Calculated properties

formula, space group, case, theory, remark, result, measured
strontium calcium silicide SrCaSi, F4̄3m, "(110) slab, 10.4 Å slab", r2SCAN, -, calculated smallest direct gap 0.777 eV, -
potassium palladium oxide K₂PdO₂, Cmc2₁, "neutral Li interstitial defect, supercell size: 30 atoms", r2SCAN, -, largest shift of a host atom 0.487 Å, -
strontium platinum hydride SrPtH₄, Immm, "(001) slab, 14.0 Å slab", r2SCAN, -, calculated band gap 2.23 eV, -
Sc₄CNSe₂, P2/m, "neutral Sc-site vacancy (next to 2 C and 1 N), supercell size: 32 atoms", r2SCAN-L, -, density of states within about 0.4 eV of the Fermi level 0.176 states/eV per atom, -
ordered In₀.₈Ga₀.₂P, I4̄, "(100) slab, 9.1 Å slab", r2SCAN+D3(BJ)-ATM, -, electron affinity 3.41 eV, -
Sc₂HfIn intermetallic, P4/mmm, "(110) slab, 4.6 Å slab", r2SCAN, -, mean distance to the nearest neighbour 2.977 Å; distance between the film's outermost nuclei 2.317 Å; shortest distance between two atoms 2.915 Å, -
LiSrBi intermetallic, Pnma, "neutral Bi antisite on the Sr site, pure-element reservoirs, 24-atom supercell", optB88-vdW, doubtful: it includes the strain energy of another functional's geometry, formation energy 2.61 eV, -
Nb₂FePd intermetallic, P4/mmm, -, PBEsol, without LO-TO splitting, highest zone-center phonon 228 cm-1, -
ordered Zn₀.₅Cd₀.₅WSe₄, P2, -, PBEsol, -, volume 21.8 Å³/atom, -
In3Al4P2As5, P1, "S substituting for P (site 2 of 2), 1 in 4", r2SCAN, -, lattice constant a 4.112 Å; lattice constant b 9.169 Å; lattice constant c 10.06 Å; mean distance from the doped site to its 4 nearest neighbours 2.581 Å; change in volume per atom 0.706 %, -
ordered GeS₀.₂₅Se₀.₇₅, Pc, "neutral Se antisite on the S site, pure-element reservoirs, 32-atom supercell", PET-OMat-S (machine-learned potential), doubtful: it includes the strain energy of another functional's geometry, formation energy 0.09 eV, -
copper(I) tetracyanoborate, P4̄3m, "As dopant on a N site, 1 out of 16", r2SCAN, -, lattice constant a 5.450 Å; mean distance from the doped site to its nearest neighbour 1.641 Å; change in volume per atom 3.594 %, -
La₆Co₂Pd intermetallic, -, "film, in (112̄0) orientation,, ~14 Å slab cut parallel to {10-10} of the hexagonal parent structure, with Y occupying the outermost La sites", PBEsol, -, work function 2.89 eV, -
CrPdP, -, "(10-10) film, about 11 Å thick, with Mn for the outermost Cr", PBEsol+DMFT, -, largest lasting moment of a d shell in the paramagnet 3.650 μB; largest instantaneous moment of a d shell 3.776 μB, -
Au₃AgCu₂ intermetallic, P4/mmm, "(101) slab, 10.9 Å slab", BEEF-vdW, -, density of states within about 0.2 eV of the Fermi level 0.303 states/eV per atom, -
Ca6SeTeS4, C2, -, HSE06, -, calculated band gap 2.93 eV, -
MgTi₂Mo intermetallic, P4/mmm, "(110) slab, 11.4 Å slab", r2SCAN+rVV10, -, work function 4.36 eV, -
ordered ScPt₅Si₀.₅Ge₀.₅, I4/mmm, -, PET-OMat-S (machine-learned potential), -, volume 16.2 Å³/atom, -
TaSiP, P4/nmm, "(100) slab, 5.1 Å slab", HISS, doubtful: it includes the strain energy of another functional's geometry, surface energy 2.55 J/m2, -
lithium uranium oxide Li₄UO₅, I4/m, "H dopant on an O site (next to 5 Li and 1 U), 1 out of 20", TASK, -, net spin moment of the cell 1 μB; largest spin moment on one atom 0.718 μB, -
Sc₂Ni₃Cu₃ intermetallic, R32, -, r2SCAN, -, density of states within about 0.4 eV of the Fermi level 0.531 states/eV per atom, -
barium mercury tin sulfide BaHgSnS₄, Ama2, "neutral Hg self-interstitial, supercell size: 28 atoms", HSE06, "doubtful: the cells may differ in a second way, such as a distortion that only some of them made, so their differences needn't come from the stated change", calculated widest gap near the Fermi level 2.376 eV; calculated gap between filled and empty levels 2.376 eV, undoped BaHgSnS4 (Ama2): band gap 2.77 eV (powder)
rock-salt plutonium monoantimonide, -, "(001) slab, 9.2 Å slab", MACE-MPA-0 (machine-learned potential), -, surface energy 0.62 J/m2, -
half-Heusler TmNiSb, -, "(110) slab, 4.4 Å slab", PBEsol, -, magnetic moment 0.51 μB/atom, -
magnesium rhodium telluride Mg₅Rh₆Te, Cmmm, "(010) slab, 13.1 Å slab", PBEsol, -, surface energy 1.77 J/m2, -
FeIn3, P42/mnm, -, TM, doubtful: it includes the strain energy of another functional's geometry, formation energy 0.05 eV/atom, -
TiW₃ intermetallic, Fm3̄m, -, r2SCAN, -, lattice constant a 6.320 Å, -
Ta4AlGe, I422, -, PBEsol, -, volume 16.6 Å³/atom, -
magnesium beryllium telluride MgBe₃Te₄, P4̄3m, -, r2SCAN+rVV10, -, hole mass (harmonic mean over directions) 0.348 m_e; energy of mixing from BeTe and MgTe in the F-43m structure 67.62 meV/atom, -
TiTaNbMo6, Fmm2, "Zr substituting for Nb, 1 in 4", HSE06, doubtful: it includes the strain energy of another functional's geometry, substitution energy 0.83 eV, -
molybdenum aluminum antimonide MoAlSb, I4mm, "(100) slab, 6.9 Å slab", SevenNet-0 (machine-learned potential), -, surface energy 0.89 J/m2, -
palladium rhodium selenide PdRhSe₃, R3̄, "(101̄0) slab, 3.7 Å slab", HSE06, -, calculated band gap 0.55 eV, -